First-principles data

Formula  Space group  Case  Method  Remark  Result  expt.
CaPtPb2O6  Cmmm  at 2.5 GPa  r²SCAN  -  cell parameter a 7.530 angstrom; b-axis lattice constant 10.64 angstrom; c lattice constant 3.459 angstrom; density ρ 8.939 g/cc; nearest-neighbor distance averaged over all atoms 2.092 angstrom; shortest Pb nearest-neighbour distance 2.157 angstrom  -
Ba₂BN₂I  R3̄m, no. 166  -  PET-OMAD-S (machine-learned potential)  -  lowest q = 0 optical phonon frequency ν_opt (minus sign if imaginary) 27.76 cm-1  -
ZrTiBSe  R3m, no. 160  -  r²SCAN  -  bulk resistivity × MFP, basal plane 12.67 10⁻¹⁶ Ω m²; ρλ along the c-axis 43.98 10⁻¹⁶ Ω m²  -
MoN  P63/mmc  -  HSE  -  average volume per atom 10 Å3/atom  MoN (P63mc): volume 10.01 Å³/atom (diffraction)
Pt₉Al₂Ga  P3̄m1, no. 164  -  r²SCAN  -  average volume per atom 15 Å3/atom  -
VSiW  I4mm, no. 107  -  r²SCAN  -  average DOS within approximately ±0.2 eV of the Fermi level 0.797 states/eV per atom; average Fermi velocity 3.963 10⁵ m/s  -
Ga₃AlSbAs₃  Amm2, no. 38  -  mBEEF  -  formation energy from the elements -0.4 eV per atom  -
Cu2GeS2Te  Imm2  -1% uniaxial strain along [010]  r²SCAN  -  average volume per atom 21 Å3/atom  -
HfSi  Fm3̄m, no. 225  -  DFT-LDA  -  average volume per atom 18 Å3/atom  HfSi (Pnma): volume 16.97 Å³/atom (diffraction)
WRe₂S₂Se₄  Cm, no. 8  -  rVV10  doubtful: the gap is so narrow that the bands may be crossed or inverted  calculated lowest direct bandgap 0.379 eV  -
Pt₅Au  P4/mmm, no. 123  P = 10 GPa  WC  -  calculated bandgap energy 0.0 eV  -
HfV₃CN₂  Imm2, no. 44  -  GGA-PBEsol  -  K0 251 GPa  -
Nb₂VFe₃Ir₃Ni₃  P1̄, no. 2  -  GGA-PBEsol  doubtful  average DOS within approximately ±0.4 eV of the Fermi level 0.681 states/eV per atom; spin polarization around the Fermi energy -32.04 %; VRH shear modulus G 133.3 GPa; isotropic Young's modulus in the Voigt–Reuss–Hill (VRH) scheme 340.5 GPa; maximum zone-centre vibrational frequency of the computational cell 268.1 cm-1; largest on-site spin moment 1.988 μ_B  -
Al4NPAs2  P-4m2  -  SCAN  -  average volume per atom 18 Å3/atom  -
B2 PdAl  -  +2.4% biaxial strain parallel to (001)  HSE  doubtful: the k-mesh, or the interpolation on it, may be too coarse  lowest q = 0 optical phonon frequency ν_opt (minus sign if imaginary) 212.8 cm-1  -
Zn₆S₃Se₂Te  P3m1, no. 156  -  HSE  -  calculated lowest direct bandgap 1.243 eV  -